| Crystal | Symmetry | System | lab value | Theory | Result |
|---|---|---|---|---|---|
| SnSi7 | Cm | -1.6% biaxial strain in the (001) plane | - | HSE06 hybrid DFT | calculated lowest direct band-gap energy E_dir 1.060 eV; energy relative to the unstrained structure 6.475 meV/atom; mean in-plane normal stress in the tension-positive convention -3.045 GPa |
| CNNaO | Cmcm | - | - | vdW-DF3-opt2 | calculated lowest direct band-gap energy E_dir 4.609 eV |
| ordered Mg0.125Zn0.875O | P3m1 | -1.5% biaxial strain in the (0001) plane | - | r2SCAN meta-GGA | calculated lowest direct band-gap energy E_dir 1.527 eV |
| MgCd3Te4 | Amm2 | - | - | HSE06 hybrid DFT | calculated lowest direct band-gap energy E_dir 1.855 eV |
| AlAs | P42/mnm | - | AlAs (F-43m): smallest direct gap 2.9 eV (300 K) | HSE06 hybrid DFT | calculated lowest direct band-gap energy E_dir 2.308 eV |
| 3C-CSi | F-43m | - | smallest direct gap 6.0 eV (3C, 298 K) | DFT-LDA | calculated lowest direct band-gap energy E_dir 4.515 eV |
| In2O5Sr2 | I-42m | on the lattice of Ba2In2O5 | - | evGW0@r²SCAN | calculated lowest direct band-gap energy E_dir 3.035 eV |
| B1 GaN | - | +1% uniaxial strain along [001] | unstrained GaN (wurtzite, P63mc): band gap 3.44 eV (300 K) | rSCAN | calculated lowest direct band-gap energy E_dir 3.092 eV |
| KAg3TiSe4 | P-43m | - | - | r2SCAN meta-GGA | calculated lowest direct band-gap energy E_dir 1.922 eV |
| Cs2SeI4 | I4/mmm | +2.4% biaxial strain in the (001) plane, other dimensions held | - | r²SCAN+D3(BJ) | calculated lowest direct band-gap energy E_dir 1.836 eV |
| orthorhombic LaO3Y | Pnma | +1.2% biaxial strain in the (001) plane | - | GW (G₀W₀@PBEsol) | calculated lowest direct band-gap energy E_dir 7.398 eV |
| ordered MgSe0.4Te0.6 | I-4m2 | +0.8% uniaxial strain along [001] | - | GGA-PBEsol | calculated lowest direct band-gap energy E_dir 2.091 eV |
| KTlO2 | P-3m1 | on the lattice of KInO2 | - | HSE06 hybrid DFT | calculated lowest direct band-gap energy E_dir 2.528 eV |
| InO8Sc3Sr2 | Cm | +0.75% biaxial strain in the (100) plane | - | GGA-PBEsol | calculated lowest direct band-gap energy E_dir 3.035 eV |
| Bi2O2Se | I4/mmm | +2.4% shear strain between [100] and [001] | - | DD-PBE0 | calculated lowest direct band-gap energy E_dir 1.785 eV |
| ordered Mg0.75Zn0.25S0.5Se0.5 | R3m | - | - | HSE06 hybrid DFT | calculated lowest direct band-gap energy E_dir 3.172 eV |
| wurtzite TeZn | - | -1.2% biaxial strain in the (10-10) plane | TeZn (P63mc): band gap 2.3 eV (nanostructure, micro-photoluminescence of single nanowires at room temperature) | DD-r²SCANH | calculated lowest direct band-gap energy E_dir 2.623 eV |
| CuLuO2 | R-3m | -1% biaxial strain in the (10-10) plane | - | BLYP | calculated lowest direct band-gap energy E_dir 2.985 eV |
| GeMg2O4 | Imma | - | GeMg2O4 (spinel, Fd-3m): optical gap 5.1 eV (film, spectroscopic ellipsometry) | GGA-PBEsol | calculated lowest direct band-gap energy E_dir 2.996 eV |
| O4TaY | I41/amd | on the lattice of YVO4 | unstrained O4TaY (C2/c): band gap 5.0 eV (transmittance) | HSE06 hybrid DFT | calculated lowest direct band-gap energy E_dir 6.417 eV |
| GaAlAsSb | R3m | -1% biaxial strain in the (0001) plane | - | HSE06 hybrid DFT | calculated lowest direct band-gap energy E_dir 0.241 eV |
| ordered In0.25Ga0.5Al0.25As | Pmm2 | - | - | DD-RSH-CAM | calculated lowest direct band-gap energy E_dir 1.363 eV |
| AsMg5P7 | Cm | - | - | GW (G₀W₀@r²SCAN) | calculated lowest direct band-gap energy E_dir 1.373 eV |
| ordered Cu2MgSi0.5Ge0.5S4 | Pm | - | - | HSE06 hybrid DFT | calculated lowest direct band-gap energy E_dir 2.480 eV |
| stannite Cu2HgSiTe4 | I-42m | -0.8% uniaxial strain along [100] | - | evGW0@r²SCAN | calculated lowest direct band-gap energy E_dir 0.548 eV |
| ordered Zn0.5Hg0.5TiO3 | R3 | - | - | r2SCAN meta-GGA | calculated lowest direct band-gap energy E_dir 2.958 eV |
| CsNaMg2Bi2 | P4mm | - | - | HSE06 hybrid DFT | calculated lowest direct band-gap energy E_dir 0.771 eV |
| SrSeO4 | I41/a | -1.5% biaxial strain in the (001) plane | - | vdW-DF-cx | calculated lowest direct band-gap energy E_dir 2.970 eV |
| ClCs2HO | P21/m | on the lattice of Rb2HOCl | - | B1WC | calculated lowest direct band-gap energy E_dir 5.621 eV |
| CsFH2Sr | P4/mmm | at 1.5 GPa | - | HSE06 hybrid DFT | calculated lowest direct band-gap energy E_dir 3.706 eV |
| MgGeN2 | I-42d | at 9 GPa | MgGeN2 (Pna21): band gap 4.28 eV (film, optical transmittance) | HSE06 hybrid DFT | calculated lowest direct band-gap energy E_dir 4.351 eV |
| ordered Al1.5Ga0.5O3 | Pc | +1% uniaxial strain along [010] | Al1.5Ga0.5O3 (alloy, R-3c): band gap 7.88 eV (film, XPS energy-loss onset) | r2SCAN meta-GGA | calculated lowest direct band-gap energy E_dir 5.315 eV |